{"compound": "B2 CoAl", "space_group": "Pm-3m", "method": "GGA-PBE", "density of electronic states g(E) within roughly 0.2 eV on either side of the Fermi level [states/eV per atom]": 0.429, "Voigt–Reuss–Hill shear modulus [GPa]": 108.9, "E_VRH [GPa]": 272.2, "C11 [GPa]": 278.9, "C12 [GPa]": 132.4, "C44 [GPa]": 142.1, "measured": "Young's modulus = 300 GPa (B2, 250 K)"}
{"compound": "half-Heusler niobium iron antimonide", "method": "LDA", "remark": "without LO-TO splitting", "highest optical phonon frequency at Γ [cm^-1]": 276}
{"compound": "ordered ZnSe0.25Te0.75", "space_group": "P-4m2, No. 115", "method": "GGA-PBEsol", "directionally averaged hole effective mass (harmonic mean) [m0]": 0.191}
{"compound": "antiperovskite MgCNi3", "system": "under 6 GPa", "method": "GGA-PBE", "calculated band-gap energy [eV]": 0.00, "measured": "MgCNi3 (perovskite, Pm-3m) at ambient pressure: band gap = 0 eV (a metal, no gap)"}
{"compound": "Ti3Ru5 intermetallic", "space_group": "Im-3m, No. 229", "method": "GGA-PBE", "net spin moment [μB/atom]": 0.19}
{"compound": "barium titanium tin oxide Ba2TiSnO6", "space_group": "P4/mmm, No. 123", "system": "uniaxially strained by +1.5% along [100], zero transverse strain", "method": "GGA-PBEsol", "remark": "doubtful", "me* [m0]": 0.67}
{"compound": "L10 AlMn", "method": "LDA", "net spin moment [μB/atom]": 1.05}
{"compound": "V3Fe3Sn2 intermetallic", "space_group": "P-6m2, No. 187", "system": "+1.5% uniaxial strain parallel to [0001]", "method": "GGA-PBE", "mean transverse normal strain [%]": -0.421}
{"compound": "D019 Ti3Ga", "system": "+1.5% uniaxial strain parallel to [11-20]", "method": "HSEsol", "calculated band-gap energy [eV]": 0.00}
{"compound": "ZrSSe", "system": "two-dimensional (2D) nanosheet", "method": "PBEsol+SOC", "E_vac − E_VBM [eV]": 5.70}
{"compound": "indium gallium aluminum oxide In2GaAlO6", "space_group": "Cm, No. 8", "system": "(100)-plane biaxial strain: -1.2%", "method": "GGA-PBEsol", "volume [Å³ per atom]": 11.5}
{"compound": "Au2PTe3I2", "space_group": "Pm, No. 6", "method": "GGA-PBE", "density of electronic states g(E) within roughly 0.2 eV on either side of the Fermi level [states/eV per atom]": 0.338}
{"compound": "ordered Ta0.2Nb0.8N", "space_group": "Cm, No. 8", "method": "PET-MAD-S 1.6 (machine-learned potential)", "B0 [GPa]": 267}
{"compound": "bismuth platinum tin oxide Bi2PtSnO6", "space_group": "R-3, No. 148", "method": "LAK", "density of electronic states g(E) within roughly 0.2 eV on either side of the Fermi level [states/eV per atom]": 0.289}
{"compound": "NbMnFe4", "space_group": "P-6m2", "method": "r²SCAN", "remark": "doubtful: it includes the strain energy of another functional's geometry", "E_form [eV/atom]": -0.02}
{"compound": "PtNiGa2", "space_group": "P4/mmm", "system": "+1.2% biaxial strain in the (001) plane", "method": "GGA-PBEsol", "unit cell dimension a [Å]": 3.052, "c lattice constant [Å]": 5.730, "calculated density [g/cm³]": 12.23, "average nearest-neighbor distance [Å]": 2.560, "shortest Ni–X distance (X in the first shell) [Å]": 2.529, "distance from nickel to the furthest atom in its first coordination sphere [Å]": 2.529}
{"compound": "potassium scandium hafnium oxide KScHf2O6", "space_group": "Amm2, No. 38", "method": "AM05", "directionally averaged hole effective mass (harmonic mean) [m0]": 1.753}
{"compound": "MnP-type FeP", "space_group": "Pnma", "method": "GGA-PBEsol", "maximum local spin moment [μ_B]": 0.593, "measured": "ordered moment = 0.46 μB (for Fe, 4.2 K, Fe I site)"}
{"compound": "half-Heusler ScNiSb", "method": "GW (G0W0@PBE)", "calculated band-gap energy [eV]": 0.67, "measured": "band gap = 0.38 eV (Arrhenius fit of resistivity)"}
{"compound": "magnesium nickel oxide MgNiO2", "space_group": "Fd-3m, No. 227", "system": "same cell size and shape as FeNiO2", "method": "GGA-PBE", "maximum local spin moment [μ_B]": 1.561}
{"compound": "LiGaSe2 (lithium selenogallate)", "space_group": "R3m, No. 160", "system": "applied [1-100]–[0001] shear of +2.4%", "method": "r2SCAN+D3(BJ)", "calculated band-gap energy [eV]": 0.25, "measured": "unstrained LiGaSe2 (Pna21): band gap = 3.34 eV (single crystal, 298 K)"}
{"compound": "MnFe2Ga", "space_group": "I4/mmm", "system": "+2.25% biaxial strain in the (001) plane, other dimensions held", "method": "WC", "calculated band-gap energy [eV]": 0.00}
{"compound": "ordered Hf0.5Zr0.5", "space_group": "R-3m, No. 166", "method": "GGA-PBE", "volume [Å³ per atom]": 22.9}
{"compound": "WSSe", "space_group": "Cm", "system": "-0.8% biaxial strain in the (100) plane", "method": "PBE+D3(BJ)", "distance from sulfur to the furthest atom in its first coordination sphere [Å]": 2.414, "out-of-plane strain normal to (100) [%]": 0.296}
{"compound": "LiAlBr4 (lithium aluminum bromide)", "system": "two-dimensional (2D) nanosheet", "method": "r2SCAN+rVV10", "E_vac − E_VBM [eV]": 7.19}
{"compound": "strontium hafnium titanium oxide Sr2HfTiO6", "space_group": "P4/mmm, No. 123", "method": "GGA-PBEsol", "remark": "doubtful", "directionally averaged hole effective mass (harmonic mean) [m0]": 1.375}
{"compound": "Y3In3AlGaN8", "space_group": "Cm, No. 8", "system": "+2.4% uniaxial strain parallel to [001]", "method": "PET-OMAD-S (machine-learned potential)", "volume [Å³ per atom]": 12.4}
{"compound": "barium titanium tantalum oxide Ba2TiTaO6", "space_group": "P4/mmm, No. 123", "method": "GGA-PBEsol", "E_form [eV/atom]": -3.14}
{"compound": "ordered Na0.75Li0.25S", "space_group": "P-3m1, No. 164", "method": "GGA-PBE", "me* [m0]": 0.60}
{"compound": "scandium lead tantalum oxide ScPb2TaO6", "space_group": "Pmm2, No. 25", "method": "GGA-PBEsol", "volume [Å³ per atom]": 13.6}
{"compound": "ordered Al0.75In0.25P", "space_group": "P-43m, No. 215", "method": "GGA-PBE", "E_form [eV/atom]": -0.53}
{"compound": "Sc2Ti2O7", "space_group": "Fd-3m", "method": "GGA-PBEsol", "calculated density [g/cm³]": 4.240}